Computed values

M-YTaO4 (C2/c), (010) surface
functional: r2SCAN
surface formation energy: 0.8 J/m²

Sr5Hg2 (C2/c)
functional: PBEsol
bulk modulus B: 19 GPa

Ge3TeSe2 (P3m1)
functional: an optimally tuned hybrid (PBE-based)
tuned fraction of short-range exact exchange: 21.2 %
mean-square spread of the Wannier orbital chosen for optimal tuning: 3.42 Å²

CaV2(AsO4)2F2 (C2)
functional: r²SCAN+U
calculated bandgap energy: 1.7 eV

Ag2CdGeTe4 (I-4)
functional: HSEsol
calculated bandgap energy: 0.8 eV

MgZn2-type KNa2
functional: anisotropic Eliashberg theory in r²SCAN
Tc (anisotropic Eliashberg, r2SCAN, any SOC correction included): 0.0 K

PtPb (P63/mmc)
functional: the RPA on formation and cohesion (on r²SCAN's orbitals)
RPA formation energy: -0.27 eV per atom
RPA cohesive energy: 4.56 eV per atom
experiment: formation enthalpy -69 kJ/mol (give or take 0.034, by direct synthesis calorimetry)

ScGaN2 (Pmc2_1), wavelength: 266, thickness: 1000, diameter: 30, bias: 2, gap: HSE06, bands: semilocal
functional: a photodiode's simulation (drift-diffusion, with HSE06's gap and AMSET on r²SCAN's bands)
photodiode cut-off frequency: 23.50 GHz
quantum efficiency under 266 nm illumination: 100 %
bandwidth-efficiency product: 23.49 GHz
saturation photocurrent density: 3871.3 A/cm²

(011)-oriented YScSe3 surface (Cmcm)
functional: r2SCAN
surface formation energy: 0.5 J/m²

BaAg2SiS4 (I222)
functional: r2SCAN
high-frequency dielectric constant ε∞: 5.74

Ca3Ga2P4 (C2/c), (010) surface
functional: r2SCAN
surface formation energy: 0.7 J/m²

tetragonal SrMoO4
functional: r²SCANh
calculated minimum direct energy gap: 5.09 eV
calculated electronic band gap Eg with SOC included: 5.08 eV
ρ: 4.71 g cm⁻³
decomposition energy ΔEd (compound minus competing phases): -262 meV/atom
experiment: density 4.662 g/cm³ (scheelite)